First-principles data

compound	space group	system	experimental value	functional	remark	result
chalcopyrite AgAlTe$_2$	-	$\mathrm{As_{Ag}}$, 1-in-8 replacement	undoped AgAlTe2 (I-42d): band gap 2.27 eV (300 K, room-temperature measurement quoted from Tell et al.)	r2SCAN0	-	calculated largest E$_g$ near the Fermi energy 2.481 eV; calculated occupied-unoccupied gap 2.481 eV
InNbO4	P2/c	P substituting for O (next to 1 Nb), 1 in 16	-	DD-RSH-CAM	-	calculated largest E$_g$ near the Fermi energy 2.835 eV; calculated occupied-unoccupied gap 2.835 eV; net magnetic moment of the simulation cell (spin only) 1 μ_B; largest atomic spin magnetic moment 0.502 μ_B
CdAs2	I4122	-	band gap 1.0 eV (approximate value, crystalline)	optPBE-vdW	-	calculated largest E$_g$ near the Fermi energy 0.203 eV; calculated occupied-unoccupied gap 0.203 eV
ordered Ga$_{0.5}$Al$_{0.5}$P$_{0.75}$As$_{0.25}$	P1, triclinic	$\mathrm{P_{As}}$ (q = 0) (next to 2 Al and 2 Ga), periodic cell with 32 atoms	-	HSE06	-	calculated largest E$_g$ near the Fermi energy 2.125 eV; calculated occupied-unoccupied gap 2.125 eV
Ba$_2$H$_3$I	P-3m1, trigonal	$\mathrm{Va_{I}}$ (q = 0), periodic cell with 24 atoms	-	r2SCAN0	doubtful: a hybrid seldom loses a moment, so this one has probably kept a false state from its start	calculated largest E$_g$ near the Fermi energy 1.857 eV; calculated occupied-unoccupied gap 0.000 eV; net magnetic moment of the simulation cell (spin only) 0.000 μ_B; largest atomic spin magnetic moment 0.000 μ_B
ordered Rb$_{0.5}$Na$_{0.5}$TaO$_3$	P4/mmm, tetragonal	$\mathrm{Cs_{Rb}}$, 1-in-4 replacement	-	DD-RSH-CAM	-	calculated largest E$_g$ near the Fermi energy 4.213 eV; calculated occupied-unoccupied gap 4.213 eV
Rb2NaP	P63/mmc	-	-	HSE06	-	calculated largest E$_g$ near the Fermi energy 0.857 eV; calculated occupied-unoccupied gap 0.857 eV
ordered Si$_{0.5}$Ge$_{0.5}$	Amm2, orthorhombic	with +1.5% equibiaxial strain applied parallel to (10-10)	Si0.5Ge0.5 (alloy, amorphous): optical gap 1.45 eV (film, hydrogenated a-Si,Ge:H, about 50 at.% Ge, glow discharge, Tauc plot)	HSE06	-	calculated largest E$_g$ near the Fermi energy 0.856 eV; calculated occupied-unoccupied gap 0.856 eV
Ba$_2$SnTe$_3$	P-3m1, trigonal	-	-	mBEEF	-	calculated largest E$_g$ near the Fermi energy 1.669 eV; calculated occupied-unoccupied gap 1.669 eV
AgAuS	P2$_1$/m, monoclinic	-	-	HSE06+D3(BJ)	-	calculated largest E$_g$ near the Fermi energy 1.277 eV; calculated occupied-unoccupied gap 1.277 eV
Al6NAsSb4	C2	Bi substituting for Sb (site 1 of 4), 1 in 16	-	HSE06	-	calculated largest E$_g$ near the Fermi energy 0.284 eV; calculated occupied-unoccupied gap 0.284 eV
perovskite YGaO3	Pnma	Al substituting for Ga, 1 in 8	-	PBEsol	-	calculated largest E$_g$ near the Fermi energy 4.200 eV; calculated occupied-unoccupied gap 4.200 eV
Bi$_6$MoO$_{12}$	R-3, rhombohedral	$\mathrm{S_{O}}$ (next to 2 Bi), 8.33% S substitution	-	LDA	-	calculated largest E$_g$ near the Fermi energy 1.757 eV; calculated occupied-unoccupied gap 1.757 eV
MgAg2TiS4	I-4	-	-	HISS	-	calculated largest E$_g$ near the Fermi energy 2.905 eV; calculated occupied-unoccupied gap 2.905 eV
MgZn$_5$S$_5$Se	Pm, monoclinic	$\mathrm{Ga_{Zn}}$ (site 3 of 5), 1-in-20 replacement	-	HSE06	doubtful: a missing or small moment may come from starting with too little spin, or none	calculated largest E$_g$ near the Fermi energy 2.698 eV; calculated occupied-unoccupied gap 0.000 eV
Sc$_3$InAl$_2$N$_6$	Pmmm, orthorhombic	$\mathrm{Sc_{In}}$ (q = 0), periodic cell with 48 atoms	-	HSE06	-	calculated largest E$_g$ near the Fermi energy 1.849 eV; calculated occupied-unoccupied gap 1.849 eV
KNaGdTaO$_5$	P4/nmm, tetragonal	-	-	EV93	-	calculated largest E$_g$ near the Fermi energy 3.163 eV; calculated occupied-unoccupied gap 3.163 eV
SrTeO4	I41/a	neutral O interstitial, 24-atom cell	-	HSE06	-	calculated largest E$_g$ near the Fermi energy 2.886 eV; calculated occupied-unoccupied gap 2.886 eV
ordered Li$_3$As$_{0.5}$Sb$_{0.5}$	P-6m2, hexagonal	$\mathrm{F_{i}}$ (q = 0), periodic cell with 24 atoms	-	HSE06	-	calculated largest E$_g$ near the Fermi energy 0.992 eV; calculated occupied-unoccupied gap 0.000 eV
CaGe$_2$O$_5$	P-1, triclinic	-	-	PBEsol0	-	calculated largest E$_g$ near the Fermi energy 5.289 eV; calculated occupied-unoccupied gap 5.289 eV
tetragonal perovskite SrHfO$_3$	-	$\mathrm{In_{Hf}}$, 1-in-6 replacement	undoped SrHfO3 (cubic perovskite, Pm-3m): band gap 6.1 eV	HSE06	-	calculated largest E$_g$ near the Fermi energy 5.688 eV; calculated occupied-unoccupied gap 0.063 eV; net magnetic moment of the simulation cell (spin only) 1 μ_B; largest atomic spin magnetic moment 0.232 μ_B
ordered YIn$_{0.5}$Al$_{0.5}$N$_2$	Pm, monoclinic	$\mathrm{Va_{N}}$ (q = 0) (site 4 of 4), periodic cell with 32 atoms	-	mBEEF	-	calculated largest E$_g$ near the Fermi energy 0.820 eV; calculated occupied-unoccupied gap 0.199 eV
ordered PbS$_{0.4}$Se$_{0.4}$Te$_{0.2}$	Cm, monoclinic	-	-	HSE06	-	calculated largest E$_g$ near the Fermi energy 0.933 eV; calculated occupied-unoccupied gap 0.933 eV
ordered In$_{0.25}$Ga$_{0.25}$Al$_{0.5}$N	Pm, monoclinic	-	-	HSE06	-	calculated largest E$_g$ near the Fermi energy 2.956 eV; calculated occupied-unoccupied gap 2.956 eV